With DFT-r2SCAN, we obtain for AlBeTh (P-6m2) a ρ_calc of 7.06 g/cm³, an energy relative to competing phases of 81 meV/atom, a cohesive energy (E_coh) of 4.68 eV/atom and a Fermi-level density of states of 0.86 per eV per atom.

Experiment gives USnTe (P4/nmm) a density of 9.7 g/cm³ (tetragonal, calculated from X-ray cell). With DFT-PBEsol, we obtain for USnTe (P4/nmm) a ρ_calc of 10.32 g/cm³ and a Fermi-level density of states of 2.31 per eV per atom.

With DFT-r2SCAN, we obtain for Gd2NF3 (P-4m2) a site magnetic moment (max.) of 6.86 Bohr magnetons, a μ_0M_s of 0.00 T and an energy gain of the FM state over the most stable alternative spin configuration of -3 meV per magnetic atom.

Calculations on Cu2NaS2 (C2/m) with r²SCAN+rVV10 yield a net magnetization of 0.00 μ_B/atom.

Calculations on Nb3Al2Li3O12 (R3) with at 0 K, r²SCAN yield a max. clamped EO coefficient rij of 23.18 pm/V, a clamped n³r along the optimal direction of 240.4 pm/V and a largest clamped electro-optic figure of merit n³r/ε with ε along the field of 6.76 pm/V.

With phonons alone in PBEsol, at 300 K, we obtain for Pt2ZrAl (P63/mmc) an electronic mean free path ℓ at T = 300 K of 6.3 nm.

With DFT-r2SCAN, we obtain for Rb2NiH4 (I4/mmm) a formation enthalpy of -0.24 eV/atom.

Calculations on ThCr2Si2-type Co2SmSi2 with DFT-r2SCAN yield a formation enthalpy of -0.72 eV/atom.

With DFT-r2SCAN, we obtain for TlZn2BO3Br2 (R3) a cell volume per atom of 23.3 Å3/atom.

Calculations on CsBi2CuS4 (Cmc21) with DFT-r2SCAN yield an electronic dielectric constant of 10.75.

With DFT-PBEsol, we obtain for InPt2Y (Fm-3m) (wavelength: 633, thickness: 10) a minimum plasma energy over polarizations of 6.49 eV, a middle principal plasma frequency normalised by the highest of 1, a reflectivity at 633 nm of 74 %, a LSPR quality factor −ε′/ε″ (λ = 633 nm) of 1.68, a CIELAB L* of 77 and an a* of 14.

Calculations on Sn2ZnBeSb4 (I-4) with DFT-r2SCAN yield a net magnetization of 0.00 μ_B/atom.

Calculations on AuOBr (P21/c) with DFT-HSE06 yield a calculated minimum vertical gap between the valence and conduction bands of 1.07 eV.

With DFT-HSE06, we obtain for AuSiP (P63mc) a calculated band gap of 1.35 eV.

With r²SCAN, of the electrons alone, at long wavelengths, we obtain for barium tellurite (BaTeO3) (P21/m) a refractive index n of 1.910 and a double refraction of 0.155.

With DD-r²SCANH with spin-orbit coupling, we obtain for HgPbP2Se6 (P21) a DD-r2SCANH minimum direct gap minus fundamental gap of 0.06 eV.

With DFT (LDA), we obtain for NiAs-type MgS (P63/mmc) a TDDFT absorption depth at 30.4 nm of 643.6 nm, a TDDFT absorption depth at 58.4 nm of 27.3 nm, a 30.4 nm reflectivity calculated with time-dependent DFT of 0.12 %, a 58.4 nm reflectivity calculated with time-dependent DFT of 6.4 % and a ratio of the absorption depth at 30.4 nm to that at 58.4 nm of 23.6.

Calculations on ScCsO2 (Pna21) with DFT-r2SCAN yield a formation enthalpy of -2.92 eV/atom.

Calculations on NiK2H6 (Fm-3m) with r²SCAN+rVV10 yield a formation enthalpy of -0.29 eV/atom.

Calculations on ZrWTc2 (Fm-3m) with DFT-r2SCAN yield a formation enthalpy of -0.31 eV/atom.

With DFT-r2SCAN, we obtain for Ba7B16O31 (C2) a cell volume per atom of 13.8 Å3/atom.

With r²SCAN+rVV10 with independent particles and HSE06's gap, we obtain for BaAlGeF (P3m1) an independent-particle electronic dielectric constant of 9.67, a spread of the absorption onset energy E_onset between polarisations of 0.04 eV, a photovoltaic efficiency limit for an absorber thickness of 30 nm of 7.0 % and an optical absorption coefficient α at 589 nm of 7.56 per μm.

Experimentally, Ru2BaAs2 (I4/mmm) has a resistivity of 170 μΩ cm (polycrystal, 310 K, DC four-probe). Calculations on ThCr2Si2-type Ru2BaAs2 (I4/mmm) with DFT-r2SCAN yield a ρ(300 K) of 28.6 uOhm cm.

Calculations on Ga2Nb3HfC2 (P3m1) with DFT-r2SCAN yield a net magnetization of 0.00 μ_B/atom.